DFT results

We ran DFT (r2SCAN) on cesium palladium iodide (Cs2PdI6) (#139) and found that its heat of formation is -1.09 eV atom⁻¹.
When intermetallic CoCuAl2 (#160) is calculated with PET-OMat-S (machine-learned potential), the elastic stiffness constant C44 is 57.76 GPa, the Poisson's ratio from the Hill-averaged bulk and shear moduli is 0.311, the longitudinal sound speed in the polycrystalline material is 5.747 km s⁻¹, the transverse elastic wave velocity in the polycrystal is 3.010 km s⁻¹ and the elastic Debye temperature θ_D is 422.5 K.
We ran PET-OMAD-S+D3(BJ) (machine-learned potential) on scandium indium aluminum nitride (Sc3In2Al3N8) (#12) (C2/m configuration, 67% heteroatomic pairs) and found that its volume per atom is 10.3 Å³ per atom.
When ordered Cd0.5Zn0.5S (#156) (+2.4% biaxial strain in (0001), no Poisson relaxation) is calculated with Stillinger-Weber (force field), the strain energy per atom is 14.73 meV per atom and the average in-plane stress (tensile positive) is 4.253 GPa.
When Al4PAs2Sb (#156) is calculated with DFT-PBE, the a-axis lattice constant is 4.087 Å, the c-axis lattice parameter is 13.48 Å, the calculated density is 3.494 g/cm^3 and the ⟨d_NN⟩ is 2.478 Å.
When cadmium manganese vanadium oxide (CdMnVO4) (#63) is calculated with PBE+U, the magnetic moment per atom is 0.57 μ_B/atom.
When awaruite (Ni3Fe) ((001) in-plane biaxial strain of -1%) is calculated with rev-vdW-DF2, the volume per atom is 10.8 Å³ per atom. When unstrained Ni3Fe (Pm-3m) is measured, the volume is 11.14 Å³/atom (diffraction).
When tantalum germanide (Ta3Ge) (#221) is calculated with DFT-PBEsol, the calculated density is 15.17 g/cm^3, the ⟨d_NN⟩ is 2.877 Å, the a-axis lattice constant is 4.069 Å and the average distance from the Ta site to its 12 nearest neighbors is 2.877 Å. As measured, Ta3Ge (Fe3P type, I-4) has a density of 14.83 g/cm³ (X-ray density, X-ray powder diffraction).
We ran MACE-MPA-0 (machine-learned potential) on In5GaPAs5 (#156) and found that its elastic stiffness constant C44 is 19.53 GPa, its Poisson's ratio from the Hill-averaged bulk and shear moduli is 0.319, its estimated Vickers hardness (empirical correlation) is 3.364 GPa, its longitudinal sound speed in the polycrystalline material is 4.041 km s⁻¹, its transverse elastic wave velocity in the polycrystal is 2.084 km s⁻¹ and its elastic Debye temperature θ_D is 227.9 K.
When cristobalite-type boron arsenate (+1.5% biaxial strain in (110), no Poisson relaxation) is calculated with DFT-PBE, the calculated minimum direct energy gap is 4.982 eV.
We ran GFN1-xTB (tight binding) on ordered WS1.5Se0.5 (#156) (uniaxially strained by +3% along [11-20]) and found that its volume per atom is 17.8 Å³ per atom.
When scandium indium gallium oxide (Sc2InGaO6) (#146) is calculated with DFT (LDA) (remark: doubtful: it includes the strain energy of another functional's geometry), the heat of formation is -3.10 eV atom⁻¹.
When WMo3S8 (P-6m2) is calculated with PBE+D3(BJ), the conduction-band effective mass is 0.58 m₀.
We ran DFT (r2SCAN) on CuCdGaO3 (P3m1) (at 8 GPa) and found that its D(E) averaged from about 0.2 eV below to about 0.2 eV above E_F is 0.645 states/eV per atom.
When Ni4SiPd3 (#6) (ferromagnetic order) is calculated with DFT-PBEsol, the a-axis lattice constant is 4.641 Å, the b is 4.115 Å, the c-axis lattice parameter is 5.104 Å, the calculated density is 9.975 g/cm^3, the ⟨d_NN⟩ is 2.408 Å and the β (conventional cell) is 96.25 deg.
We ran DFT-PBE on barium nickel arsenide (BaNi2As4) (#70) and found that its maximum atom-resolved spin moment is 0.000 μB.
When indium copper oxide (InCuO) (#111) is calculated with DFT-PBE, the a-axis lattice constant is 4.404 Å, the c-axis lattice parameter is 11.11 Å, the calculated density is 5.994 g/cm^3 and the ⟨d_NN⟩ is 2.028 Å.
We ran DFT-PBE on potassium scandium titanium oxide (KScTi2O6) (#38) and found that its conduction-band effective mass is 4.99 m₀.
When a nanosheet of ordered W0.5Mo0.5Te2 is calculated with DFT (r2SCAN), the ionization potential (IP) is 4.97 eV.
When ordered AlP0.5As0.5 (#160) (uniaxially strained by +1.5% along [11-20], zero transverse strain) is calculated with DFT-PBE, the ⟨d_NN⟩ is 2.416 Å, the minimum first-shell coordination distance d_min of P is 2.392 Å and the d_max from P to its first coordination shell is 2.433 Å.
When rock-salt silicon carbide is calculated with DFT (r2SCAN), the volume per atom is 8.2 Å³ per atom. When SiC (R3m) is measured, the volume is 10.33 Å³/atom (diffraction).
We ran PET-OMat-S (machine-learned potential) on sodium manganese cobalt arsenide (Na2MnCoAs2) (#115) and found that its lowest zone-center optical phonon frequency (negative if imaginary) is 107.9 1/cm.
When SnC7 (P-43m) is calculated with GFN1-xTB (tight binding), the calculated minimum direct energy gap is 2.844 eV.
When intermetallic Li2RhAl (#216) is calculated with DFT-PBEsol, the D(E) averaged from about 0.2 eV below to about 0.2 eV above E_F is 0.328 states/eV per atom and the Fermi velocity averaged over the Fermi surface is 7.895 10⁵ m/s.